2H-WSe2 (P63/mmc), +1.5% biaxial strain in the (0001) plane / r2SCAN+D3(BJ) (remark: without LO-TO splitting) / top optical phonon: 306 cm⁻¹ [measured: unstrained WSe2 (P63/mmc): highest zone-centre phonon 310 cm⁻¹ (resonant Raman scattering)]
Sr6Al4As5P3 (P1) / MACE-MPA-0 (machine-learned potential) / shear modulus (Hill average): 27.23 GPa / Young's modulus (Hill average): 68.93 GPa / highest zone-centre vibration of the computed cell: 369.4 cm⁻¹ / energy of mixing from Sr3Al2P4 and Sr3Al2As4 in the C2/c structure: 1.730 meV/atom / Poisson's ratio (Hill average): 0.266 / longitudinal speed of sound in a polycrystal: 4.708 km/s
SrAg4P2 (R-3m) / r2SCAN meta-GGA (remark: without LO-TO splitting) / top optical phonon: 235 cm⁻¹
cubic Zr-Ir-In compound ZrIr₂In (Fm3̄m) / PET-OMAD-S (machine-learned potential) (remark: doubtful: the cell is unstable against strain in DFT) / elastic constant C11: 103.9 GPa / elastic constant C12: 244.9 GPa / elastic constant C44: 101.9 GPa